crystal & space group & method & result & experiment \\
\hline
h-HoMnO$_3$ & - & HSE06+D3 & bulk modulus 182 GPa & - \\
tetragonal Nd$_{10}$OSe$_{14}$ & I4$_1$/acd & DFT (PBE) & lattice constant a 15.757 Å; lattice constant c 20.839 Å & a = 15.598, c = 20.629 Å (293 K, diffraction) \\